Formula	Space group	Method	Calculated band gap in GLLB-SC [eV]	experiment
mercury indium selenide HgIn2Se4	I-42m	GLLB-SC	1.35	HgIn2Se4 (I-4): band gap 1.58 eV (experimental column of Table 2)